Calculated properties

C2H4N4 (space group P21/c) (at 1 GPa) was studied in r2SCAN+D3(BJ), where its lattice constant a equals 3.535 Å, its lattice constant b equals 11.91 Å, its lattice constant c equals 9.154 Å, its density equals 1.449 g/cm³, its mean distance to the nearest neighbour equals 1.111 Å and its shortest distance from H to its first shell of neighbours equals 1.026 Å. Experimentally, C2H4N4 (P21/c) has a = 3.787, b = 12.409, c = 9.118 Å (single crystal, 200 K, single-crystal X-ray diffraction, on the paper's own axes).
Within PBEsol+SOC, LaCoH6 (space group R-3m) (remark: doubtful) is found to have a hole mass (harmonic mean over directions) of 4.532 m_e.
BiSrO₃ (space group #12) was studied in r2SCAN, where its volume equals 16 Å³/atom. As measured, BiSrO3 (P21/c) has a volume of 15.38 Å³/atom (diffraction).
La₂NBi (space group #129) was studied in HSE06, where its calculated band gap equals 0.0 eV.